Simulation summary

| compound | symmetry | system | functional | remark | theoretical lowest direct band-gap energy E$_{dir}$ [eV] | measured |
|---|---|---|---|---|---|---|
| strontium calcium magnesium phosphide (SrCaMgP$_2$) | Cmc2$_1$, orthorhombic | (010) face, 8.2 Å thick film | TASK | - | 2.165 | - |
| Al$_3$GaN$_2$P$_2$ | P3m1, trigonal | (11-20) face, 3.5 Å thick film | HSE06 | - | 3.625 | - |
| MgTl2SiTe4(100) slab | I-42m | 16.7 Å thick | HSE06 | - | 1.355 | - |
| InSiTe$_3$ | C2/m, monoclinic | sheet, 1L nanosheet | LDA | - | 0.884 | - |
| ZrS$_2$I$_2$ | C2/m, monoclinic | sheet, N = 2 layers | r2SCAN+D3(BJ) | - | 1.683 | - |
| Cd$_2$Mg$_2$STe$_3$ | Cm, monoclinic | (010) face, 8.9 Å thick film | HSE06 | - | 2.774 | - |
| ScI3 | R-3 | sheet, 1 layer | LDA | - | 2.241 | - |
| Cs2TlVSe4 | I-42m | (001) surface, 11.5 Å film | r2SCAN | - | 0.919 | - |
| rubidium silver niobium sulfide (Rb$_2$AgNbS$_4$) | Fddd, orthorhombic | - | r2SCAN | - | 2.504 | - |
| strontium rhodium nitride (Sr$_3$RhN$_3$) | P6$_3$/m, hexagonal | (0001) face, 10.5 Å thick film | HSE06 | doubtful | 0.229 | - |
| In2Ga3P5 | I-4m2 | (100) surface, 4.0 Å film | r2SCAN | - | 1.790 | Ga0.6In0.4P (alloy, F-43m): optical gap 1.85 eV (approximate, 3.5-4 nm film made by ion implantation on GaP(111), optical absorption) |
| HgTl$_2$SiSe$_4$ | I-42m, tetragonal | (100) face, 11.9 Å thick film | LDA | - | 0.856 | - |
| indium gallium aluminum antimonide (InGa$_4$AlSb$_6$) | Cm, monoclinic | (010) face, 19.6 Å thick film | HISS+SOC | - | 1.346 | - |
| hafnium selenide (HfSe$_3$) | P2$_1$/m, monoclinic | sheet, N = 3 layers | LDA (VWN) | - | 0.478 | - |
| Li2PdI6 | P-31m, no. 162 | - | SCAN | - | 1.080 | - |
| magnesium mercury zinc sulfide (MgHg$_2$ZnS$_4$) | R3m, rhombohedral | (11-20) face, 10.1 Å thick film | HSE06 | - | 2.297 | - |
| hexagonal Na$_3$P | P6$_3$/mmc, hexagonal | - | HSEsol | - | 1.096 | - |
| ScYCSe | R3m, rhombohedral | (11-20) face, 3.6 Å thick film | HSE06 | - | 1.988 | - |
| indium gallium telluride (InGaTe$_2$) | P-3m1, trigonal | sheet, 1L nanosheet | rVV10 | - | 1.136 | - |
| magnesium zinc selenide (MgZnSe$_2$) | Pmn2$_1$, orthorhombic | (100) face, 6.1 Å thick film | HSEsol | - | 3.248 | - |
| AlGaNSb | Cc, monoclinic | (010) face, 7.5 Å thick film | HISS+SOC | - | 1.592 | - |
| hafnium titanium oxide (Hf$_2$TiO$_6$) | P4$_2$/mnm, tetragonal | (001) face, 4.7 Å thick film | HISS | - | 4.028 | - |
| Na2ScO6I(11-20) slab | R-3 | 11.0 Å thick | HISS | - | 3.079 | - |
| Hf3SnSe8 | P2/m | sheet, 1 layer | HISS | - | 1.390 | - |
| BaTeS$_3$ | Pnma, orthorhombic | - | HISS | - | 3.351 | - |
| barium scandium copper selenide (BaScCuSe$_3$) | P2$_1$/m, monoclinic | (010) face, 4.0 Å thick film | HSEsol | - | 3.069 | - |
| Ga$_2$In$_3$As$_2$Sb$_3$ | R3m, rhombohedral | (11-20) face, 6.6 Å thick film | HSE06 | - | 1.033 | - |
| Cd2OS | I-42d | (110) surface, 3.9 Å film | MS2 | - | 2.055 | - |
| potassium sodium phosphide (KNa$_2$P) | Pmmn, orthorhombic | (010) face, 6.4 Å thick film | HSE06 | - | 0.917 | - |
| lithium zirconium oxide (Li$_2$ZrO$_3$) | Cmmm, orthorhombic | (010) face, 9.5 Å thick film | HSE06 | - | 5.839 | bulk Li2ZrO3 (C2/c): smallest direct gap 5.5 eV (powder, UV-vis diffuse reflectance) |
| Cd2ZnSe3 | Imm2 | (010) surface, 12.6 Å film | LDA | - | 1.077 | bulk Cd2ZnSe3 (alloy, P63mc): band gap 1.99 eV (295 K, photoluminescence) |
| In$_2$CuSe$_3$Cl | Cm, monoclinic | (010) face, 6.1 Å thick film | HSE06 | - | 1.884 | - |